DFT results

Mn6Co5Ge (Pmmm); r2SCAN; largest site-resolved magnetic moment 3.32 Bohr magnetons; saturation magnetisation μ_0M_s 1.54 T; magnitude of the spin polarisation P at the Fermi energy 95 %; energy of the lowest non-ferromagnetic order relative to the ferromagnetic state -109 meV per magnetic atom
BiInS3 (Pnma); r²SCAN+rVV10; mass per unit volume 5.84 g/cm³; energy above the lowest-energy combination of other phases -6 meV per atom; cohesive energy per atom 3.51 eV per atom
rock-salt ZrN (Fm-3m); r²SCAN, from the Fermi surface; average plasma frequency ωp 8.93 eV [experiment: ZrN (Fm-3m): plasma energy 7.66 eV (film, 295 K, Drude-Lorentz fit to published optical spectra)]
Ti3AsN (Cmcm), gap: HSE06, wavelength: 365, period: 100, width: 30, height: 150; an index that was given by hand (remark: with an index that was given by hand); wire grid polarizer contrast ratio at 365 nm 22.1 dB; WGP transmission T (λ = 365 nm) 66 %; optical constant n of the film at a wavelength of 365 nm 2.52; thin-film extinction coefficient (k) at λ = 365 nm 1.82
Mg5Pd2 (P63/mmc); r2SCAN; K0 67 GPa
Sc2CoGeSi (C2/m); PBEsol; enthalpy of formation -0.91 eV per atom
La2Al3Sn (P6/mmm); r²SCAN, for the best-conducting or the mean polarisation (remark: above a zero of ε1 at 0.67 eV that is too damped to count); lowest plasmon excitation energy (polarization-averaged or polarized along the best-conducting direction) 12.85 eV
terbium(III) sulfide (Tb2S3) (Pnma), wavelength: 950, thickness: 2000, diameter: 20, bias: 3, gap: HSE06, bands: semilocal; AMSET (on r²SCAN's bands); electron drift mobility in the photodiode 66.0 cm² V⁻¹ s⁻¹; photodiode hole mobility μh 27.3 cm² V⁻¹ s⁻¹
aluminum arsenite (AlAsO3) (Pnma), (010) slab; r2SCAN; specific surface energy 0.17 J/m^2
K2Pd3S4 (Fddd); r²SCAN+rVV10; K0 32 GPa
Cd4TeSe2S (I-42m); HSE06; calculated minimum direct energy gap 1.56 eV
10H-silicon carbide (P3m1); r2SCAN; a-axis lattice thermal conductivity at 300 K (r2SCAN, phonon BTE) 386.00 W/m·K; κ_lat,b (300 K, BTE, r2SCAN) 386.00 W/m·K; c-axis κ_lat at 300 K from first-principles Boltzmann transport (r²SCAN) 264.60 W/m·K; Λ at κ_cum/κL = 0.5 (r2SCAN phonon BTE, 300 K) 638.3 nm; direction-averaged phonon thermal conductivity of the isotopically pure crystal at 300 K from the Boltzmann transport equation with r2SCAN 388.89 W/m·K; four-phonon (4ph) share of scattering among the phonons responsible for heat transport at 300 K from the Peierls–Boltzmann equation in r2SCAN 1.1 % [experiment: SiC (4H, P63mc): thermal conductivity 345 W/(m K) (single crystal, along c, 300 K, semi-insulating); SiC (6H, P63mc): thermal conductivity 490 W/(m K) (in the basal plane, 298 K)]